DFT results

hexagonal diamond elemental silicon, +1% strain along the [11̄00] axis, no transverse cell relaxation
functional: modified Tersoff (force field)
min. optical phonon freq. at Γ (imag. as negative): 189.0 cm^-1

infinite-layer CaCoO₂ (space group P4/mmm, no. 123)
functional: WC
D(E_F): 0.751 states/eV per atom
⟨v_F⟩: 2.865 10⁵ m/s
DOS spin polarization near E_F: -75.00 %
maximum local spin moment: 1.761 Bohr magnetons

KScTi₂O₆ (space group Amm2, no. 38)
functional: GGA-PBE
volume per atom: 12.3 Å³ per atom

Ge₃C (space group P6̄m2, no. 187)
functional: GFN1-xTB (tight binding)
remark: without LO-TO splitting
highest Γ-point phonon frequency: 777 cm^-1

WMnFe₄ (space group P6₃mc, no. 186)
functional: GGA-PBE
remark: doubtful: it includes the strain energy of another functional's geometry
formation energy from the elements: 0.06 eV per atom

MgCdZn₂S₄ (space group P3m1, no. 156), +1.5% strain along the [112̄0] axis, no transverse cell relaxation
functional: PBE0@PBE
theoretical smallest direct gap: 3.259 eV

AgBiF₄ (space group R3̄m, no. 166)
functional: PET-MAD-S 1.6+D3(BJ) (machine-learned potential)
min. optical phonon freq. at Γ (imag. as negative): 51.02 cm^-1

LaLuAl₂O₆ (space group Pm, no. 6)
functional: mBJ
conduction-band effective mass: 1.24 m0

Pb₅Ge₁₁ (space group P3m1, no. 156), under biaxial strain of +1% in the (0001) plane
functional: DFT-LDA
theoretical band-gap energy: 0.00 eV

CaZrO₂I₂ (space group P4mm, no. 99), at p = 2 GPa
functional: GW (G₀W₀@PBE)
theoretical band-gap energy: 2.45 eV

YAl₄BN₆ (space group P3m1, no. 156)
functional: optB88-vdW
remark: doubtful: it includes the strain energy of another functional's geometry
formation energy from the elements: -1.36 eV per atom

Ag₂Ga₂Se₃Te (space group P3m1, no. 156)
functional: PBE+D3(BJ)
remark: doubtful
near-Fermi-level density of states (DOS, window half-width ≈ 0.2 eV): 0.215 states/eV per atom

PtCuOSe (space group R3m, no. 160), under biaxial strain of -1% in the (101̄0) plane
functional: GGA-PBEsol
c-axis length: 20.71 angstrom
mass density: 10.50 g/cm³
mean nearest-neighbour (NN) spacing: 2.068 angstrom
shortest Cu–X distance (X in the first shell): 1.986 angstrom
maximum first-shell Cu–neighbour separation r_max: 1.986 angstrom
relative change in the (101̄0) interplanar spacing: 2.009 %

wurtzite SiGe, uniaxial strain ε = -1.5% along [112̄0]
functional: PET-OMAD-S (machine-learned potential)
remark: without LO-TO splitting
highest Γ-point phonon frequency: 404 cm^-1
lab value: Si0.5Ge0.5 (diamond-type random alloy, Fd-3m): highest zone-centre phonon 490 cm⁻¹ (film, 300 K, Raman scattering)

Janus PtSSe (space group P3m1, no. 156)
functional: MS2
remark: doubtful
near-Fermi-level density of states (DOS, window half-width ≈ 0.2 eV): 0.097 states/eV per atom

delafossite copper indium oxide (space group R3̄m, no. 166)
functional: r2SCAN meta-GGA
min. optical phonon freq. at Γ (imag. as negative): 121.8 cm^-1

iridium triantimonide (space group Im3̄, no. 204), -2.4% strain along the [111] axis, no transverse cell relaxation
functional: HSE06 hybrid DFT
theoretical band-gap energy: 0.77 eV

2H-carborundum, under biaxial strain of +1.6% in the (101̄0) plane
functional: GFN1-xTB (tight binding)
volume per atom: 11.6 Å³ per atom
lab value: unstrained SiC (P63mc): volume 10.34 Å³/atom (diffraction)

V₄InC₃ (space group P6₃/mmc, no. 194)
functional: GGA-PBE
formation energy from the elements: -0.46 eV per atom

CuPt-ordered In2PAs (space group R3m)
functional: DFT-LDA
volume per atom: 26.4 Å³ per atom

CsAg₂In₂As₃ (space group P4̄m2, no. 115)
functional: GGA-PBEsol
remark: without LO-TO splitting
highest Γ-point phonon frequency: 189 cm^-1

SnWO₅ (space group I4mm, no. 107)
functional: GGA-PBEsol
volume per atom: 18.5 Å³ per atom

LaScTa₂O₈ (space group Cm, no. 8), uniaxial strain ε = +1% along [100]
functional: GGA-PBEsol
volume per atom: 13.4 Å³ per atom

C16 Zr₂Ni, under biaxial strain of -1.6% in the (001) plane
functional: MACE-MPA-0 (machine-learned potential)
volume per atom: 18.4 Å³ per atom
lab value: unstrained Zr2Ni (I4/mcm): volume 18.47 Å³/atom (diffraction)